How well do first-principles methods describe CsCdAuS2 (Cmme)?

Volume
- measured: 27.93 Å³/atom (diffraction)
- calculated, PBE0: 29.54 Å³/atom
- calculated, revPBE+D3: 27.77 Å³/atom
- calculated, vdW-DF2: 31.79 Å³/atom
- calculated, HSE06: 29.64 Å³/atom
- calculated, r²SCAN-L: 28.81 Å³/atom
- calculated, PBE: 30.21 Å³/atom
- calculated, BLYP: 33.36 Å³/atom
- calculated, r2SCAN: 28.81 Å³/atom
- calculated, revTPSS: 28.05 Å³/atom
- calculated, AM05: 28.72 Å³/atom
- calculated, optB88-vdW: 28.42 Å³/atom
- calculated, LDA: 25.85 Å³/atom
- calculated, MS2: 28.2 Å³/atom
- calculated, PBEsol: 27.44 Å³/atom